Computed values

formula, space group, system, experiment, functional, remark, highest phonon wavenumber at q = 0 (without LO–TO splitting) [cm⁻¹]
PdAg₃, I4/mmm, -, -, r2SCAN, without LO-TO splitting, 181
ZrSn₂Se₆, C2/m, -, -, rVV10, without LO-TO splitting, 227
HSbS₂, C2/m, +1.6% biaxial strain in the (010) plane, -, HSE06+D3(BJ), without LO-TO splitting, 2627
Hf₂RhAg₃, P4mm, -, -, PBEsol, without LO-TO splitting, 178
Ta₂Cu, I4/mcm, -, -, PET-OMat-S (machine-learned potential), without LO-TO splitting, 304
GaCl, C2/m, +3.6% shear strain between [100] and [010], -, optPBE-vdW, without LO-TO splitting, 298
YAlSe3, R3m, on the lattice of BiAlSe3, -, HSE06+D3, without LO-TO splitting, 334
Zn₃Ga₂Se₆, R3, +1% uniaxial strain along [0001], -, PBEsol, without LO-TO splitting, 248
Ti2Mo2C3, C2/m, +2.25% biaxial strain in the (001) plane, -, PET-OMat-S (machine-learned potential), without LO-TO splitting, 707
Si2CSn, Fmm2, "+3% biaxial strain in the (010) plane, other dimensions held", -, r2SCAN, without LO-TO splitting, 652
WPt₅, P6̄2m, "+3% uniaxial strain along [1-100], other dimensions held", -, PBEsol, without LO-TO splitting, 178
ordered ZnSe₀.₇₅Te₀.₂₅, R3m, -, -, PET-OMat-S (machine-learned potential), without LO-TO splitting, 223
Cd₃Hg₂Se₃Te₂, Cm, -, -, PET-OMat-S (machine-learned potential), without LO-TO splitting, 173
C15 TiCo₂, Fd3̄m, -, -, MEAM (force field), without LO-TO splitting, 395
Cu₂ZnSiS₂Se₂, Fmm2, -, -, SevenNet-l3i5 (machine-learned potential), without LO-TO splitting, 436
A15 V3Ir, Pm-3n, +0.75% shear strain between [001] and [110], -, HSE06, doubtful: the differences between the cells may be largely numerical noise or rounding; without LO-TO splitting, 332
cubic BAs, -, at 3 GPa, "BAs (zinc blende, F-43m) at ambient pressure: highest zone-centre phonon = 697.7 cm⁻¹ (single crystal, Raman spectroscopy)", r2SCAN, without LO-TO splitting, 711
SnSi2Ge3, Cm, -1% biaxial strain in the (001) plane, -, GFN1-xTB (tight binding), without LO-TO splitting, 418
alpha-NSe, -, at 0.5 GPa, -, HSE06+D3(BJ), without LO-TO splitting, 852
Mo₂VSi₃, Amm2, -, -, SevenNet-l3i5 (machine-learned potential), without LO-TO splitting, 388
B2NP, P-4m2, -3% biaxial strain in the (110) plane, -, PBEsol, without LO-TO splitting, 1013
wurtzite InSb, P63mc, -, InSb (F-43m): highest zone-centre phonon = 184.8 cm⁻¹, PET-OMat-S (machine-learned potential), without LO-TO splitting, 163
LaPdGa₃, I4mm, -, -, PBEsol, without LO-TO splitting, 224
Mg2SeTe, P3m1, at 4.5 GPa, -, PBEsol, without LO-TO splitting, 327
MoPt₅, Cmmm, -, -, HSE06, without LO-TO splitting, 187
SrMgO₄, C2, -, -, r²SCAN+D3(BJ)-ATM, without LO-TO splitting, 880
CoCu, Pm-3m, -, -, HISS, doubtful; without LO-TO splitting, 228
NaAlAsH, P6₃mc, at 6 GPa, -, PBEsol, without LO-TO splitting, 1702
Cu3N, Pm-3m, -1.5% uniaxial strain along [111], "Cu3N (cubic anti-ReO3, Pm-3m): highest zone-centre phonon = 629.1 cm⁻¹ (film, FTIR reflectivity and transmissivity)", PBEsol, without LO-TO splitting, 683
Pd₃PtPb₄, Pm, -, -, PBEsol, without LO-TO splitting, 146
Fe₂Co₃Ni, P4mm, -, -, EAM (force field), without LO-TO splitting, 309
CdGe2Br6, C2/m, -, -, r²SCAN+rVV10, without LO-TO splitting, 190